## monoclinic InBiS₂ (P2₁/m, monoclinic)
r2SCAN+rVV10 results
elastic constant (C44): 20.6 GPa
elastic constant (C55): 17.4 GPa
elastic constant (C66): 21.2 GPa
elastic constant (C15): -10.1 GPa
elastic constant (C25): 3.0 GPa
elastic constant (C35): -7.5 GPa

## tetragonal carbon dioxide (P4₂/mnm, tetragonal)
r2SCAN+rVV10 results
bulk modulus: 11 GPa
lab value: CO2 (Pa-3): bulk modulus 8 GPa (from measured speeds of sound)

## Cs3RbK2H6 (C2/m)
r2SCAN+rVV10 results
nearest neighbours (K–H): 2.86 Å
nearest neighbours (Rb–H): 2.94 Å
nearest neighbours (Cs–H): 3.06 Å

## tetragonal Ga₄PdRh₅ (P4/mmm, tetragonal)
r²SCAN results
calculated band gap: 0.00 eV

## hexagonal Ti₄C₂SbSe (P6̄m2, hexagonal)
r²SCAN results
resistivity times mean free path along worst axis: 33.8 ×10⁻¹⁶ Ω m²

## MgZnO2 (Pmc21)
r²SCAN results
field gradient Vzz (Mg): 0.42 ×10²¹ V/m²
field gradient's asymmetry (Mg): 0.72
quadrupole coupling size (Mg): 2.03 MHz
highest NQR line (Mg): 0.561 MHz
field gradient Vzz (Zn): 0.82 ×10²¹ V/m²
field gradient's asymmetry (Zn): 0.54

## Sr3NpO6 (R-3)
r2SCAN+U results
energy above hull: 0.0 meV/atom
density: 5.70 g/cm³

## trigonal Ca₃SeS₂ (P3̄m1, trigonal)
r²SCAN results
mean Bader basin volume (Ca): 13.5 Å³
mean Bader basin volume (Se): 36.8 Å³
mean Bader basin volume (S): 33.6 Å³

## monoclinic ZnNbTi₃ (C2/m, monoclinic)
r²SCAN results
elastic constant (C11): 172 GPa
elastic constant (C12): 50.7 GPa
elastic constant (C13): 82.1 GPa
elastic constant (C22): 179 GPa
elastic constant (C23): 105 GPa
elastic constant (C33): 167 GPa

## orthorhombic ordered Rb₀.₅Li₀.₅PuSe₂ (Cmcm, orthorhombic)
r2SCAN+rVV10 results
volume: 28.0 Å³ per atom

## tetragonal FeMnYB₂ (I4̄m2, tetragonal)
r²SCAN results
formation energy: -0.36 eV per atom

## Nb4NiC2 (Cmcm)
r²SCAN results
resistivity times mean free path along worst axis: 27.5 ×10⁻¹⁶ Ω m²

## La2RuIr3Si4 (P-4m2)
r²SCAN results
electrons per atom (filled shells, Ir 5d): 8.0
band centre from the Fermi level (filled shells, Ir 5d): -3.66 eV
electrons per atom (filled shells, Si 3p): 2.7
band centre from the Fermi level (filled shells, Si 3p): -4.08 eV

## hexagonal FeTm₆Sb₂ (P6̄2m, hexagonal)
r2SCAN+rVV10 results
bulk modulus: 69 GPa

## triclinic InMg₂ (P1̄, triclinic)
r²SCAN results
nearest neighbours (Mg–In): 3.08 Å

## monoclinic MnCr₃As₄ (P2/m, monoclinic)
r²SCAN results
magnetic moment: 1.63 μB per atom